{"formula": "orthorhombic SrCoZr2N4", "sg": "Cmcm", "xc": "DFT (r2SCAN)", "electron density-of-states effective mass [mₑ]": 2.5, "effective DOS Nc (T = 300 K) [cm^-3]": 1e+20, "E(next same-spin CB) − E(lowest CB) [eV]": 0.00, "hole effective mass [mₑ]": 2.8, "density-of-states mass md* for holes [mₑ]": 6.3, "effective density of states for holes at room temperature [cm^-3]": 3.9e+20}
{"formula": "trigonal Pd2InTe3", "sg": "P-3m1", "xc": "r²SCAN+rVV10", "width of the photon-energy range with hyperbolic dispersion [eV]": 0.00, "avg. Im ε_inter for λ from 800 to 2500 nm": 49}
{"formula": "triclinic C18H20N4O4", "sg": "P1", "xc": "r²SCAN+rVV10 shifted to the HSE06 gap", "refractive index n at 9° from [010] (λ = 589 nm)": 1.65, "refractive index at 589 nm nearly parallel to a*": 1.84, "index of refraction at 589 nm for light polarized 11° from the c-axis": 2.32}
{"formula": "tetragonal CaLa2Pd4Ga3", "sg": "P-4m2", "xc": "DFT (r2SCAN)", "reflectance trough wavelength [nm]": 440, "reflectivity at the dip wavelength [%]": 38}
{"formula": "tetragonal Ba2CuSi2O7", "sg": "P-42_1m", "xc": "hybrid DFT (HSE06)", "computed bandgap energy [eV]": 3.92}
{"formula": "orthorhombic SrAl2(PO4)2F2", "sg": "P2_12_12_1", "xc": "r²SCAN shifted to the HSE06 gap", "refractive index in the long-wavelength limit": 1.58, "ε∞": 2.51, "optical constant n at 589 nm": 1.59, "long-wavelength birefringence": 0.025, "birefringence at 589 nm": 0.025, "Abbe number": 94}
{"formula": "orthorhombic LaNiOs", "sg": "Imma", "xc": "DFT (r2SCAN)", "net spin moment μS from a spin-orbit calculation [μB per formula unit]": 0.11}
{"formula": "triclinic C6H13N3O2S", "sg": "P-1", "xc": "r²SCAN+rVV10", "V/N [Å³ per atom]": 8.7, "experiment": "volume 9.25 Å³/atom (173 K, diffraction)"}
{"formula": "trigonal NaAgPdF6", "sg": "P-31c", "xc": "DFT (r2SCAN)", "mean Na Bader volume [Å3]": 8.2, "mean Ag Bader volume [Å3]": 18.6, "mean Pd Bader volume [Å3]": 10.8, "mean F Bader volume [Å3]": 14.8}
{"formula": "Zr3C", "sg": "R-3m", "xc": "DFT (r2SCAN)", "interband part of Im ε(ω) at a photon energy of 0.5 eV": 75, "interband part of Im ε(ω) at a photon energy of 0.75 eV": 47, "interband part of Im ε(ω) at a photon energy of 1 eV": 27, "interband part of Im ε(ω) at a photon energy of 1.25 eV": 23, "interband part of Im ε(ω) at a photon energy of 1.5 eV": 16, "interband part of Im ε(ω) at a photon energy of 2 eV": 8.8}
{"formula": "K2NpSbO6", "sg": "Fm-3m", "xc": "DFT (r2SCAN)", "net magnetization [Bohr magnetons per atom]": 0.20}
{"formula": "monoclinic Sr5Al2Si7", "sg": "C2/m", "xc": "DFT (r2SCAN)", "C11 [GPa]": 95.7, "C12 [GPa]": 23.7, "C13 [GPa]": 29.8, "C22 [GPa]": 90.9, "C23 [GPa]": 26.5, "C33 [GPa]": 97.9}
{"formula": "monoclinic Ag2Au8In3", "sg": "C2/m", "xc": "DFT (r2SCAN)", "interband part of Im ε(ω) at a photon energy of 3 eV": 6.8, "interband part of Im ε(ω) at a photon energy of 5 eV": 4.3}
{"formula": "tetragonal ordered Mg0.4Zn0.6Se0.2S0.8", "sg": "I-4m2", "xc": "GW (G0W0@r²SCAN)", "computed smallest direct band-gap energy Eg,dir [eV]": 4.03, "Z(VBM)": 0.78, "quasiparticle renormalization factor Z at the CBM": 0.82, "computed Eg^SOC [eV]": 4.00, "computed Eg^dir (with SOC) [eV]": 4.00}
{"formula": "tetragonal CsK2Ca2Cl7", "sg": "I4/mmm", "xc": "r²SCAN+rVV10", "Cs 5p orbital occupancy per atom": 6.0, "centre of gravity of the occupied Cs 5p states with respect to the top of the valence band [eV]": -6.16, "K 3p orbital occupancy per atom": 6.0, "centre of gravity of the occupied K 3p states with respect to the top of the valence band [eV]": -11.55, "Cl 3p orbital occupancy per atom": 5.8, "centre of gravity of the occupied Cl 3p states with respect to the top of the valence band [eV]": -1.11}
{"formula": "orthorhombic Ba6Si2Bi", "sg": "Immm", "xc": "DFT (r2SCAN)", "Fermi-level density of states [per eV per atom]": 0.27}